DFT results

According to PET-OMAD-S (machine-learned potential), hexagonal VTaN2 (P-6) (at 3 GPa) has a V/N of 10 Å3/atom.

At the DFT (LDA) level, tetragonal ZrGeO4 (P4/nbm) (remark: doubtful) shows a reciprocal of the direction-averaged inverse hole effective mass of 2.543 m0.

At the PET-MAD-S 1.6 (machine-learned potential) level, cubic AlMo6Ge (Pm-3) shows a bulk modulus of 188 GPa.

At the rev-vdW-DF2 level, a 2D sheet of HfS2 shows an electron effective mass of 0.44 m0.

According to DFT-PBEsol, KNbO3 (Amm2) (remark: doubtful: the cell may not be fully relaxed) has a lowest zone-center optical phonon frequency (negative if imaginary) of -52.89 cm^-1, a mean high-frequency relative permittivity of 5.585 and a direction-averaged n(0) of 2.363. In the lab, KNbO3 (Amm2) shows an electronic permittivity of 4.69 and a refractive index of 2.3.

According to DFT-PBEsol, trigonal GeSi4C5 (P3m1) (+0.5% biaxial strain in the (0001) plane) has an electron effective mass of 0.34 m0.

According to HSE06@PBE, RbAsF6 (R-3) (-2.4% uniaxial strain along [0001], other dimensions held) has a computed energy band gap of 7.5 eV.

At the DFT-r2SCAN level, hexagonal InCdEu6 (P-6m2) shows a maximum site-projected spin moment of 7.159 μB.

At the DFT-PBEsol level, hexagonal Nb4C3Hf (P63/mmc) (+1.5% biaxial strain in the (0001) plane) shows a DOS within ~0.4 eV of E_F of 0.598 states/eV per atom, a total energy per atom referenced to zero strain of 8.385 meV atom⁻¹ and a mean in-plane normal stress in the tension-positive convention of 6.967 GPa.

According to MACE-MPA-0 (machine-learned potential), monoclinic Nb3WC2N2 (Pm) has a lowest zone-center optical phonon frequency (negative if imaginary) of 130.8 cm^-1.

According to WC, wurtzite ZnO (P63mc) (+2% uniaxial strain along [11-20]) has a computed lowest direct bandgap of 0.564 eV. Measurements on unstrained ZnO (wurtzite, P63mc) find a band gap of 3.2 eV.

According to DFT-PBE, tetragonal ZrHf3O8 (P-4m2) (-3% biaxial strain in the (001) plane, other dimensions held) has a reciprocal of the direction-averaged inverse hole effective mass of 1.108 m0, a total energy per atom referenced to zero strain of 40.59 meV atom⁻¹ and a mean in-plane normal stress in the tension-positive convention of -20.05 GPa.

According to PET-OMat-S (machine-learned potential), RuCo4Ni2 (Cm) has a ΔE_f of 0.1 eV per atom.

At the SevenNet-0 (machine-learned potential) level, CaMn4O8 (R-3m) (+0.5% biaxial strain in the (0001) plane) shows a V/N of 14 Å3/atom.

According to vdW-DF2, rock-salt SnS (Fm-3m) has a V/N of 28 Å3/atom. In the lab, SnS (Fm-3m) shows a volume of 24.39 Å³/atom (diffraction).

According to PBE+D3(BJ), trigonal Ga4Te2SeS (P3m1) has a V/N of 26 Å3/atom.

At the DFT-PBEsol level, monoclinic SnGe3Te4 (C2/m) (-1.2% uniaxial strain along [100]) shows a V/N of 27 Å3/atom.

At the DFT-PBEsol level, a 2D sheet of Sn2Zr2SSe7 (+1.2% uniaxial strain in its plane, at right angles to a shortest lattice vector) shows an in-plane strain perpendicular to the loading direction of -0.423 %.

According to PBE0@PBE, a sheet of GaAlTe2 (+0.8% biaxial strain in its plane) (remark: doubtful) has an E_vac − E_VBM of 6.2 eV.

According to DFT-PBE, cubic V2Pb2O7 (Fd-3m) has a ΔE_f of -1.8 eV per atom. As measured, V2Pb2O7 (P21/c) has a formation enthalpy of -2133 kJ/mol, or -2.01 eV/atom (298 K).

According to DFT-PBE, trigonal Ga2InNAs2 (P3m1) has a ΔE_f of 0.0 eV per atom.

According to HSE06@PBE, monoclinic GeSi2N4 (Pm) (-3.6% biaxial strain in the (100) plane) has a computed lowest direct bandgap of 5.577 eV.

According to DFT-PBE, MgCu2O4 (I41/a) has a length of lattice vector a of 5.448 Å, a lattice constant c of 9.434 Å, a D_calc of 5.109 g/cm3, an average nearest-neighbour interatomic distance of 1.899 Å and a shortest distance between copper and a neighbouring atom of 1.849 Å.

At the DFT-PBE level, trigonal Bi2Ni6Sc (P3m1) shows a net spin moment of 0.1 μB/atom.